Simulation summary

copper(I) gallium oxide (CuGaO$_{2}$) (P3m1) (external pressure of 4 GPa) was studied in PBE, where its total magnetic moment per atom equals 0.03 μB per atom.
Within PBE+D3(BJ), beta-hafnium chloronitride (+2.4% isotropic strain within the (0001) plane) is found to have a calculated VBM–CBM gap of 2.20 eV. In experiments on unstrained HfNCl (β, R-3m), the band gap is 3.5 eV (indirect, approximate).
Cr3Si-type Nb$_{3}$Si was studied in LDA, where its mean atomic volume equals 15.9 Å3/atom. As measured, Nb3Si (Pm-3m) has a volume of 18.79 Å³/atom (diffraction).
NbSSe (P$\bar{6}$m2) (-3% uniaxial strain parallel to [0001]) was studied in LDA (remark: doubtful), where its electronic DOS in a window of about ±0.4 eV centered on the Fermi energy equals 0.701 states/eV per atom.
Within vdW-DF-C09, ordered Mg$_{0.4}$Cd$_{0.2}$Zn$_{0.4}$O (Imm2) (remark: doubtful) is found to have a harmonic average of the effective mass of holes over crystal directions of 0.793 m0.
Ta4C5 (I4/m) (-2% biaxial strain in the (001) plane) was studied in PBE, where its strain perpendicular to the (001) plane equals 0.830 %.
RuVGe (Ima2) was studied in PBE, where its cell parameter a equals 7.123 Å, its length of lattice vector b equals 11.18 Å and its cell length c equals 6.513 Å.
CdSnSbBi (R3m) was studied in PBEsol, where its electronic DOS in a window of about ±0.2 eV centered on the Fermi energy equals 0.200 states/eV per atom and its average electron speed at the Fermi level equals 4.699 10⁵ m/s.
A free-standing 2D crystal of NiO$_{8}$Cl$_{2}$ (isotropic in-plane strain of +0.5%) was studied in PBEsol+U, where its largest local spin magnetic moment μ$_{spin}$ equals 1.724 Bohr magnetons, its E$_{strained}$ − E$_{unstrained}$ equals 0.159 meV per atom and its avg. in-plane σ$_{2D}$ (tension > 0) equals 0.282 N/m.
Within LDA, Co3GeSnS2 (R-3m) (spins ferromagnetic) (remark: doubtful: it includes the strain energy of another functional's geometry) is found to have a heat of formation of -0.49 eV per atom.
Within PET-MAD-S 1.6 (machine-learned potential), ordered GaP$_{0.5}$Sb$_{0.5}$ (R3m) is found to have a mean atomic volume of 24.4 Å3/atom.
Within PBEsol, CdMnBa$_{2}$O$_{4}$ (P4/mmm) (+2.4% isotropic strain within the (001) plane) is found to have a mean atomic volume of 17.5 Å3/atom.